{"formula": "cubic CsW2C6", "sg": "No. 227", "xc": "PET-MAD-S 1.6 (machine-learned potential)", "lowest q = 0 optical phonon frequency ν_opt (minus sign if imaginary) [cm⁻¹]": -321.8}
{"formula": "tetragonal TiTaW2", "sg": "No. 123", "xc": "DFT (LDA)", "formation enthalpy [eV atom⁻¹]": 0.0}
{"formula": "CdI2-type magnesium iodide", "case": "-0.8% biaxial strain in the (0001) plane", "xc": "HSE03", "computed smallest direct gap [eV]": 4.585}
{"formula": "cubic Sc3AlGe", "sg": "No. 221", "xc": "DFT (LDA)", "vL (polycrystal) [km s⁻¹]": 6.181, "polycrystalline shear wave velocity [km s⁻¹]": 3.575, "Debye temperature from elastic constants [K]": 411.0}
{"formula": "tetragonal ordered Cd0.5Zn0.5Se", "sg": "No. 122", "xc": "DFT (LDA)", "compression modulus [GPa]": 63}
{"formula": "Ta7WC6Si2", "sg": "Cm", "xc": "DFT-PBEsol", "electronic DOS in a window of about ±0.4 eV centered on the Fermi energy [states/eV per atom]": 0.380}
{"formula": "Mg4PCl5", "sg": "P-62m", "xc": "DFT-PBE", "compression modulus [GPa]": 33}
{"formula": "trigonal ordered In0.5Al0.25Ga0.25N", "sg": "No. 156", "case": "+1.6% uniaxial strain along [11-20], other dimensions held", "xc": "DFT-PBEsol", "mean NN distance [angstrom]": 1.980, "shortest Al–neighbor distance in the first coordination shell [angstrom]": 1.873, "longest Al bond length in the first coordination shell [angstrom]": 2.015}
{"formula": "LaBN2", "sg": "P-1", "xc": "MACE-MPA-0 (machine-learned potential)", "mean atomic volume [A^3/atom]": 13, "experiment": "volume 12.64 Å³/atom (diffraction)"}
{"formula": "rhombohedral ordered Zn0.5Hg0.5Te", "sg": "No. 160", "case": "+2% biaxial strain in the (0001) plane", "xc": "r2SCAN+SOC", "remark": "doubtful: the gap is so narrow that the bands may be crossed or inverted", "computed smallest direct gap [eV]": 0.110}
{"formula": "CuBiO3", "sg": "R-3c", "xc": "DFT-r2SCAN", "remark": "doubtful", "electronic DOS in a window of about ±0.2 eV centered on the Fermi energy [states/eV per atom]": 0.367}
{"formula": "hexagonal boron nitride", "case": "-1.5% biaxial strain in the (0001) plane", "xc": "DFT (LDA)", "mean atomic volume [A^3/atom]": 8, "experiment": "unstrained BN (P63/mmc): volume 9.04 Å³/atom (diffraction)"}
{"formula": "cubic zirconium dioxide", "sg": "No. 225", "xc": "DFT-PBE", "remark": "without LO-TO splitting", "highest optical phonon frequency at Γ [cm⁻¹]": 551, "experiment": "ZrO2 (monoclinic, P21/c): highest zone-centre phonon 753 cm⁻¹ (powder, Raman spectroscopy)"}
{"formula": "monoclinic ordered Ge0.25Si0.75O2", "sg": "No. 5", "case": "-0.5% biaxial strain in the (001) plane", "xc": "MACE-MPA-0 (machine-learned potential)", "mean atomic volume [A^3/atom]": 16}
{"formula": "rhombohedral Al2NP", "sg": "No. 160", "case": "+2.4% biaxial strain in the (0001) plane", "xc": "PET-OMat-S+D3(BJ) (machine-learned potential)", "remark": "without LO-TO splitting", "highest optical phonon frequency at Γ [cm⁻¹]": 645}
{"formula": "monoclinic ordered InGa0.5Al0.5O3", "sg": "No. 8", "case": "+3% biaxial strain in the (001) plane, other dimensions held", "xc": "HSE06+D4", "computed electronic band gap [eV]": 2.7}
{"formula": "tetragonal ZnGa6SiN8", "sg": "No. 111", "xc": "GFN1-xTB (tight binding)", "C44 [GPa]": 59.61}
{"formula": "rock-salt silicon carbide", "sg": "No. 225", "xc": "DFT-r2SCAN", "remark": "doubtful: it includes the strain energy of another functional's geometry", "E − E(R3m) [meV per atom]": 833.9}
{"formula": "orthorhombic Ir2NiAgAl8", "sg": "No. 21", "xc": "MACE-MPA-0 (machine-learned potential)", "mean atomic volume [A^3/atom]": 16}
{"formula": "Ga2NP", "sg": "P-4m2", "xc": "MACE-MPA-0 (machine-learned potential)", "mean atomic volume [A^3/atom]": 16}
{"formula": "monoclinic Mg3Cu5O8", "sg": "No. 6", "xc": "DFT-PBEsol", "electronic DOS in a window of about ±0.4 eV centered on the Fermi energy [states/eV per atom]": 0.805, "electron spin polarization in an energy window around EF [%]": -20.49, "maximum local spin moment [Bohr magnetons]": 0.377}
{"formula": "Zn3Al2Ge3N8", "sg": "Pm", "xc": "DFT-PBEsol", "electronic DOS in a window of about ±0.4 eV centered on the Fermi energy [states/eV per atom]": 0.144}
{"formula": "monoclinic Pb4SnS2Te3", "sg": "No. 12", "case": "+1% biaxial strain in the (001) plane", "xc": "PET-OMat-S (machine-learned potential)", "energy relative to the unstrained structure [meV per atom]": 1.513, "⟨σ∥⟩ (tension positive) [GPa]": 0.760}
{"formula": "Au5HCl4", "sg": "I4/mmm", "case": "on the lattice of Au5HBr4", "xc": "r2SCAN+D3(BJ)", "remark": "without LO-TO splitting", "highest optical phonon frequency at Γ [cm⁻¹]": 198}
{"formula": "monoclinic ordered W0.5Mo0.5Si2", "sg": "No. 12", "xc": "BLYP", "computed electronic band gap [eV]": 0.0}
{"formula": "orthorhombic Fe2CoNi", "sg": "No. 51", "case": "+2% biaxial strain in the (010) plane", "xc": "SevenNet-l3i5 (machine-learned potential)", "energy relative to the unstrained structure [meV per atom]": 4.338, "⟨σ∥⟩ (tension positive) [GPa]": 2.630}
{"formula": "orthorhombic AuSn8Sb", "sg": "No. 21", "xc": "DFT-PBE", "mean atomic volume [A^3/atom]": 28}
{"formula": "orthorhombic InAl2B3N6", "sg": "No. 38", "xc": "PBE+D3(BJ)", "mean atomic volume [A^3/atom]": 10}
{"formula": "hexagonal iron(II) selenide", "sg": "No. 194", "xc": "revTPSS", "total magnetic moment per atom [μB/atom]": 1.2}
{"formula": "cubic lithium iodide (LiI)", "sg": "No. 225", "xc": "DFT (LDA)", "computed electronic band gap [eV]": 4.3, "experiment": "band gap 6.1 eV (NaCl structure)"}
{"formula": "rhombohedral Ba2LaTaO6", "sg": "No. 148", "case": "+2% biaxial strain in the (0001) plane", "xc": "DFT-PBE", "mean atomic volume [A^3/atom]": 17}
{"formula": "hexagonal close-packed iridium", "xc": "PBEsol+SOC", "electronic DOS in a window of about ±0.2 eV centered on the Fermi energy [states/eV per atom]": 1.167, "mean Fermi velocity ⟨vF⟩ [10⁵ m/s]": 4.987}